crystal  space group  case  method  shear modulus [GPa]  Young's modulus (Y) [GPa]  experiment
BaMo3O3N2  P-4m2, #115  -  r²SCAN  140  348  -
NbGaAl2  I-4m2, #119  -  r²SCAN  110.4  261  -
BiBO3  P21  -  r2SCAN+rVV10  30  67  -
CoMnO3  R-3  -  r2SCAN+U  86  226  -
normal spinel MgAl2O4  -  -  r²SCAN  106.9  272  shear modulus = 106 GPa (294 K, impulse excitation of vibration), Young's modulus = 260 GPa (spinel, 298 K)
Sr2CaIr3  P6_3/mmc, #194  -  r²SCAN  13  36  -
Y3Si5  P-62m  -  PBE  65  153  -
AcF3  P6_3/m, #176  -  r2SCAN+rVV10  17  46  -
NbFeCoZn  F-43m, #216  -  r²SCAN  84  214  -
VReB2  Amm2, #38  -  PBE  202  502  -
NbMoH2  Pmna, #53  spin polarization neglected  r²SCAN  67  181  -
Li2GeS3  Cmc21  -  r2SCAN+rVV10  17  45  -
TlAgCdSe2  P2_1/c, #14  -  r2SCAN+rVV10  11  31  -
Li2SiTeO6  R3, #146  -  r²SCAN  143  341  -
EuSbO4  C2/c, #15  -  r²SCAN  75  191  -
LaAgBiSb  P4/nmm, #129  -  r²SCAN  32  83  -